DFT results

Tersoff (force field) run on SiGe [R-3m], +1% biaxial strain in the (10-10) plane (remark: without LO-TO splitting) finished: highest phonon wavenumber at q = 0 (without LO–TO splitting) = 500 cm-1; vs experiment: Si0.5Ge0.5 (diamond-type random alloy, Fd-3m): highest zone-centre phonon = 490 cm⁻¹ (film, 300 K, Raman scattering)
PBEsol+SOC run on Hf2ZrNbO8 [Pmm2], +2.4% biaxial strain in the (010) plane (remark: doubtful) finished: electronic density of states near the Fermi level (within about 0.4 eV) = 0.254 states/eV per atom
PET-MAD-S 1.6 (machine-learned potential) run on ZnSnBi2 [R3m] (remark: without LO-TO splitting) finished: highest phonon wavenumber at q = 0 (without LO–TO splitting) = 178 cm-1
CHGNet 0.3.0 (machine-learned potential) run on Li3Ti8O16 [P-4m2, tetragonal], uniaxially strained by -1.5% along [001] finished: volume = 11.2 Å3/atom